## Sr3Zn3Al (P-1), neutral Zn vacancy (next to 2 Zn), 28-atom cell, from the pure elements
GGA-PBEsol results
formation energy: 0.67 eV

## CaNiAl(010) slab (Pbcm), 15.0 Å thick film
DFT-LDA results
work function: 3.04 eV

## ScTe (scandium monotelluride) (P4/nmm)
GGA-PBEsol results
volume: 24.2 Å³ per atom
measured: ScTe (P63/mmc): volume = 24.71 Å³/atom (293 K, diffraction)

## Hf$_8$Sn(110) slab (I4/mmm), 13.4 Å thick film
r²SCAN results
work function: 4.11 eV

## Ba$_2$YHfO$_6$ (Fm-3m), $\mathrm{Va_{O}}^{0}$, 40-atom supercell, elemental reference states
r²SCAN results
remark: doubtful
formation energy: -0.15 eV

## NbRh$_2$Al$_3$, (110)-oriented film, thickness ≈ 8 Å, indices referred to the ordered cell, Ag substituted for the outermost Al
BEEF-vdW results
calculated band gap: 0.00 eV

## Ta$_2$WS$_5$Se (Cm), 2D sheet, 2-layer slab
r2SCAN+D3(BJ) results
density of states within about 0.2 eV of the Fermi level: 0.540 states/eV per atom

## La$_2$PdSi$_3$ (Fmmm), $\mathrm{Ba_{La}}$ (next to 4 Pd and 8 Si), site fraction 1/8
r2SCAN+SOC results
remark: doubtful: it includes the strain energy of another functional's geometry
substitution energy: 1.23 eV

## AgBiF$_4$ (P4/mmm)
PET-MAD-S 1.6 (machine-learned potential) results
volume: 15.2 Å³ per atom

## La4Cs4SeS3Te4 (R3m)
PET-OMAD-S (machine-learned potential) results
shear modulus (Hill average): 14.74 GPa
Young's modulus (Hill average): 37.94 GPa
elastic constant C11: 48.21 GPa
elastic constant C12: 18.71 GPa
elastic constant C13: 19.68 GPa
elastic constant C33: 55.37 GPa

## MgLaRhSi$_2$(100) slab (I-4m2), 4.1 Å thick film
GGA-PBEsol results
surface energy: 1.33 J/m²

## ordered Cd$_{0.8}$Hg$_{0.2}$Se$_{0.4}$Te$_{0.6}$(010) slab (R3m), 9.0 Å thick film
HSEsol results
calculated smallest direct gap: 1.860 eV